Computed values

- MnBa$_3$Sb$_2$O$_6$(10$\bar{1}$0) surface (#164), thickness t = 10.0 Å: PBEsol largest single-site spin moment (m$_{max}$) 3.810 Bohr magnetons
- SnGeSi4N8 (I-4), neutral Sn vacancy, 56-atom cell: r2SCAN (remark: doubtful: two programs disagree under PBEsol) largest single-site spin moment (m$_{max}$) 0.564 Bohr magnetons
- Fe$_2$MnF$_8$(110) surface (#121), thickness t = 10.0 Å: r2SCAN (remark: not the ground state; doubtful: the result may have an error that comes from the set-up or the analysis) largest single-site spin moment (m$_{max}$) 4.461 Bohr magnetons
- NpAsSe (#129): HSE06 largest single-site spin moment (m$_{max}$) 3.589 Bohr magnetons
- FeRbCs$_2$F$_6$(110) surface (#225), thickness t = 13.0 Å: r2SCAN largest single-site spin moment (m$_{max}$) 4.173 Bohr magnetons
- gadolinium cuprate (Gd$_2$CuO$_4$) (#139), (100) facet, thickness t = 3.9 Å: r2SCAN largest single-site spin moment (m$_{max}$) 6.784 Bohr magnetons
- cerium bromide (CeBr$_3$) (#176), (10$\bar{1}$0) facet, thickness t = 13.8 Å: HISS largest single-site spin moment (m$_{max}$) 0.991 Bohr magnetons
- sodium nickel oxide (NaNiO$_2$) (#14): HISS largest single-site spin moment (m$_{max}$) 0.917 Bohr magnetons [measured: NaNiO2 (monoclinic Jahn-Teller distorted layered structure, C2/m): ordered moment 1 μB (powder, for Ni, neutron diffraction)]
- iron(II) fluoride (FeF$_2$), slab model of the (001) surface, with a thickness of about 10 Å: HSE12s (remark: not the ground state) largest single-site spin moment (m$_{max}$) 3.630 Bohr magnetons
- BiMnS$_2$Cl(010) surface (#62), thickness t = 7.7 Å: r²SCAN+rVV10 (remark: not the ground state) largest single-site spin moment (m$_{max}$) 4.460 Bohr magnetons
- MnV2S6 (C2/m): HSE06+D3(BJ) (remark: doubtful) largest single-site spin moment (m$_{max}$) 3.111 Bohr magnetons
- CrLiGe$_2$O$_6$(010) surface (#15), thickness t = 8.5 Å: BEEF-vdW largest single-site spin moment (m$_{max}$) 2.784 Bohr magnetons
- ReMo$_4$S$_9$Te (#8), 2D sheet, number of layers: 1: HSE06+D3(BJ) largest single-site spin moment (m$_{max}$) 0.562 Bohr magnetons
- VRb$_2$F$_2$Cl$_4$ (#12): HSE06 largest single-site spin moment (m$_{max}$) 0.810 Bohr magnetons
- V2Sn2S3Se5 (Cm), sheet, 1 layer: HSE12s largest single-site spin moment (m$_{max}$) 1.657 Bohr magnetons
- Ti$_2$V$_2$O$_7$(010) surface (#12), thickness t = 12.8 Å: HSE06 largest single-site spin moment (m$_{max}$) 1.676 Bohr magnetons
- NbFePbBaO$_6$ (#216): BLYP largest single-site spin moment (m$_{max}$) 3.812 Bohr magnetons
- UKF$_6$(11$\bar{2}$0) surface (#148), thickness t = 7.7 Å: PBEsol largest single-site spin moment (m$_{max}$) 0.825 Bohr magnetons
- ilmenite-type sodium manganese trichloride: DD-RSH-CAM largest single-site spin moment (m$_{max}$) 4.689 Bohr magnetons
- CrMgRbBr$_6$(11$\bar{2}$0) surface (#149), thickness t = 13.3 Å: r2SCAN largest single-site spin moment (m$_{max}$) 2.970 Bohr magnetons
- NiIrSr$_2$O$_6$ (#87), Lu$_{\mathrm{Sr}}$ center, 1 out of 8: r2SCAN largest single-site spin moment (m$_{max}$) 1.747 Bohr magnetons
- HfZrVTeSe5 (P1): HISS largest single-site spin moment (m$_{max}$) 1.869 Bohr magnetons
- lithium iron phosphate (LiFePO$_4$) (#63): vdW-DF-C09 largest single-site spin moment (m$_{max}$) 3.625 Bohr magnetons [measured: LiFePO4 (olivine, orthorhombic, Pnma): ordered moment 4.09 μB (for Fe, quoted from earlier work)]
- IrRb$_4$O$_4$(100) surface (#87), thickness t = 8.2 Å: LDA (remark: not the ground state) largest single-site spin moment (m$_{max}$) 1.499 Bohr magnetons